Calculations on O5 V1 W1 (space group I4mm) with LDA yield an average volume per atom of 16.2 Å³ per atom.

Calculations on ordered MoS0.5Se1.5 (space group P3m1) with PBE+D3(BJ) yield an average volume per atom of 19.1 Å³ per atom.

Calculations on Hf1 N1 (space group P6_3/mmc) with PBEsol yield an average volume per atom of 11.5 Å³ per atom. In experiments on Hf1 N1 (Fm-3m), the volume is 11.53 Å³/atom (diffraction).

Calculations on Bi2 Co1 Ni1 O6 (space group P4mm) (+1% uniaxial strain along [001]) with rev-vdW-DF2 yield an average volume per atom of 11.7 Å³ per atom.

Calculations on CsCl-type LiAu (space group Pm-3m) with LDA yield an average volume per atom of 13.6 Å³ per atom.

With CHGNet 0.3.0+D3(BJ) (machine-learned potential), we obtain for ordered AlP0.5As0.5 (space group P3m1) an average volume per atom of 21.3 Å³ per atom.

Calculations on Ba1 O6 Sr1 Ti2 (space group Fm-3m) (+1.6% uniaxial strain along [001]) with PBE yield an average volume per atom of 12.8 Å³ per atom.

Calculations on tetragonal CsO2 (space group I4/mmm) (+1% biaxial strain in the (001) plane) with SCAN yield an average volume per atom of 23.2 Å³ per atom. As measured, unstrained CsO2 (I4/mmm) has a volume of 24.55 Å³/atom (diffraction).